Calculated properties

- lead bromide (PbBr2) (Cmce), 2D slab, layer number N = 1: rev-vdW-DF2 theoretical E_g 2.78 eV; vs experimental value: bulk PbBr2 (Pnma): band gap 4.1 eV (8 K, two-photon excitation spectroscopy)
- cubic dititanium carbide: revTPSS electronic density of states near the Fermi level (within about 0.4 eV) 0.523 states/eV per atom
- ZrTiW2N2 (Amm2), (010) surface plane, 3.5 Å thin film: PET-MAD-S 1.6 (machine-learned potential) surface energy per unit area 2.66 J m-2
- Bi2Sb2Te5Se (Cm), (010) surface plane, 4.3 Å thin film: r²SCAN (remark: doubtful: it includes the strain energy of another functional's geometry) surface energy per unit area 0.18 J m-2
- TiSn2S3Se3 (P3m1), neutral interstitial O (O_i), 36-atom simulation cell, with respect to the elemental phases: PBE+D3(BJ) ΔE_f -0.50 eV
- MgZn5O6 (P-3m1): vdW-DF ΔH_f -1.77 eV per atom
- GeBi2Te4 (R-3m): LDA electron effective mass 0.12 mₑ
- Ag2NiSn (Pmn21), (100) surface plane, 4.6 Å thin film: r²SCAN surface energy per unit area 0.80 J m-2